{"formula": "half-Heusler HfPtSn", "case": "non-spin-polarized", "xc": "DFT-r2SCAN", "atomic volume [Å3/atom]": 21, "lab value": "HfPtSn (F-43m): volume 20.94 Å³/atom (diffraction)"}
{"formula": "monoclinic Ca2Pt2AlH2", "sg": "C2/c", "case": "non-spin-polarized", "xc": "DFT-r2SCAN", "enthalpy of formation [eV/atom]": -0.8}
{"formula": "cubic SrTl", "sg": "Pm-3m", "xc": "DFT-PBE", "mass per unit volume [g/cm3]": 6.98, "decomposition energy (negative if stable) [meV per atom]": -87, "E_coh [eV/atom]": 2.24, "N(EF) [per eV per atom]": 0.59}
{"formula": "orthorhombic Bi4Se3S3", "sg": "Pmn21", "xc": "r²SCAN+rVV10", "enthalpy of formation [eV/atom]": -0.4}
{"formula": "monoclinic SrLu2HfO6", "sg": "P21", "case": "non-spin-polarized", "xc": "DFT-r2SCAN", "enthalpy of formation [eV/atom]": -3.7}
{"formula": "tetragonal Na6BiH2Br", "sg": "P4/mmm", "xc": "r²SCAN+rVV10", "net spin moment [Bohr magnetons per atom]": 0.0}
{"formula": "monoclinic NaFe5O8", "sg": "C2/m", "xc": "r²SCAN+U", "mass per unit volume [g/cm3]": 4.70}
{"formula": "tetragonal CsLiHgSe2", "sg": "I-4m2", "xc": "r²SCAN+rVV10", "enthalpy of formation [eV/atom]": -1.1}
{"formula": "SmCuTh2N4", "sg": "P-3m1", "xc": "DFT-r2SCAN", "atomic volume [Å3/atom]": 17}
{"formula": "cubic ZrCu2Cd (100) surface", "sg": "Fm-3m", "xc": "DFT-r2SCAN", "surface energy γ [J/m^2]": 1.9}
{"formula": "rhombohedral PbCdS2", "sg": "R-3m", "xc": "HSE06 with spin-orbit coupling", "difference between the direct and fundamental band gaps (HSE06+SOC) [eV]": 0.17, "HSE06 energy gap without minus with spin-orbit interaction [eV]": 0.15}
{"formula": "rhombohedral Y2Cu3Be4", "sg": "R-3m", "xc": "DFT-PBE", "atomic volume [Å3/atom]": 14}